Computed values

Measurements on Bi2CuO4 (P4/ncc) find a volume of 14.96 Å³/atom (30 K, diffraction). r²SCAN gives kusachiite (Bi2CuO4) a volume per atom of 15 A^3/atom. r2SCAN+U predicts that Ca5Cu6O12 [P2/c] has a maximum local magnetic moment of 0.66 μB, a net magnetization of 0.00 T and a min(E_non-FM) − E_FM of -3 meV per magnetic atom. PBEsol+DMFT at 600 K with a fixed double counting, paramagnetic predicts that YNb2Fe9 [#166] has a calculated paramagnetic-phase band gap from dynamical mean-field theory of 0.0 eV, a mass enhancement m*/m from DFT+DMFT of 2.79, a coefficient of the T-linear electronic heat capacity per formula unit in DMFT of 211.7 mJ/(mol K²), a largest instantaneous local magnetic moment along one axis from DMFT of 2.26 μB and a largest dynamically screened local magnetic moment along a single axis in the paramagnetic phase (DMFT) of 1.55 μB. r2SCAN+rVV10 gives Y2Se3 [#70] a formation energy of -2.2 eV atom⁻¹. LDA, by the generalised Bloch theorem gives Sr2FeAlO6 [#123] an E(lowest collinear) − E(spin spiral) via the generalized Bloch theorem of 0.0 meV per magnetic atom. r2SCAN+rVV10 predicts that a (010)-oriented β-Li2BeSiO4 surface has a surface energy per unit area of 1.0 J m-2. r²SCAN predicts that MnPd6Bi [#123] has a formation energy of -0.3 eV atom⁻¹. Experimentally, In2S3 (I41/amd) has a cohesive energy of 3.45 eV per atom (heats of formation). Experimentally, In2S3 (β, I41/amd) has a density of 4.613 g/cm³ (single crystal). r2SCAN+rVV10 predicts that In2S3 [#44] has a D_calc of 4.18 g/cc, a formation energy ΔE_cp relative to the most competing phases of 69 meV per atom and a cohesive energy per atom of 3.61 eV atom⁻¹. As measured, BaBiO3 (orthorhombic) has a density of 7.88 g/cm³. r²SCAN gives monoclinic BaBiO3 [C2/m] a D_calc of 7.90 g/cc, a formation energy ΔE_cp relative to the most competing phases of -21 meV per atom and a cohesive energy per atom of 4.56 eV atom⁻¹. r2SCAN+DMFT at 600 K with a fixed double counting, paramagnetic predicts that ZrNb2C3 [#71] has a calculated paramagnetic-phase band gap from dynamical mean-field theory of 0.0 eV, a mass enhancement m*/m from DFT+DMFT of 1.04 and a DMFT local moment μ_loc (instantaneous) of 1.642 μB. r²SCAN predicts that LaTh3Bi4 [#65] has a total magnetic moment per atom of 0.0 μB per atom. r²SCAN predicts that Ca3Rh4Ge13 [#223] has a D_calc of 6.68 g/cc, a formation energy ΔE_cp relative to the most competing phases of 89 meV per atom, a cohesive energy per atom of 4.35 eV atom⁻¹ and an electronic density of states at the Fermi level N(E_F) of 0.38 per eV per atom. HSE06 gives CaZrGeO5 [#2] a calculated energy band gap of 5.7 eV. r²SCAN predicts that NaBa2Al2H11 [I4/mmm] has a calculated energy band gap of 3.1 eV. r²SCAN predicts that Sr3Ni7N4 [#71] has a D_calc of 5.50 g/cc, a formation energy ΔE_cp relative to the most competing phases of 38 meV per atom, a cohesive energy per atom of 4.46 eV atom⁻¹ and an electronic density of states at the Fermi level N(E_F) of 0.35 per eV per atom. Experiment gives ScTe (P63/mmc) a volume of 24.71 Å³/atom (293 K, diffraction). r²SCAN gives ScTe [#225] a volume per atom of 26 A^3/atom. r²SCAN gives ZrMoN2 [#62] a volume per atom of 11 A^3/atom. r²SCAN predicts that Ag4TeSe2 [#1] has a formation energy of -0.1 eV atom⁻¹. r²SCAN gives Rh4InAs3 [#6] a formation energy of -0.5 eV atom⁻¹. r²SCAN predicts that Zn5TeSe4 [#119] has an ε_∞ (r2SCAN) of 6.73. r²SCAN gives ZrTi2N [#65] a D_calc of 5.51 g/cc, a formation energy ΔE_cp relative to the most competing phases of -13 meV per atom, a cohesive energy per atom of 6.07 eV atom⁻¹ and an electronic density of states at the Fermi level N(E_F) of 0.37 per eV per atom. In the lab, Sr3(PO4)2 (R-3m) shows a density of 4.53 g/cm³ (trigonal). HSE06 predicts that alpha-Sr3(PO4)2 [#166] has a calculated minimum direct band gap of 7.57 eV and a D_calc of 4.49 g/cc. r2SCAN+U predicts that RbCrF6 [R-3] (remark: the magnetic order is undecided) has a maximum local magnetic moment of 0.87 μB, a net magnetization of 0.097 T and a min(E_non-FM) − E_FM of 0.0 meV per magnetic atom. r²SCAN gives CoPTe [#61] a formation energy of -0.3 eV atom⁻¹. r²SCAN predicts that PdSn [Pnma] has a formation energy of -0.5 eV atom⁻¹. derived from r2SCAN and from diffusion Monte Carlo on cohesion (with LDA's fixed nodes) gives SiPN3 [#4] a DMC atomization energy per unit volume of 0.474 eV/Å³. HSE06 predicts that Ge has a calculated energy band gap of 0.8 eV. r2SCAN+rVV10 predicts that MgZnSe2 [#115] has a formation energy of -1.1 eV atom⁻¹. r2SCAN+rVV10 gives BaCaP4O12 [#14] a modulus of elasticity in shear of 26 GPa and a Young's modulus of 65 GPa. r²SCAN predicts that Cs3OBr [#194] has a volume per atom of 38 A^3/atom. r²SCAN predicts that MnTa4S8 [#194] has a volume per atom of 19 A^3/atom. r2SCAN+U gives NiAlTeO6 [#1] a D_calc of 5.38 g/cc and a formation energy ΔE_cp relative to the most competing phases of 201 meV per atom.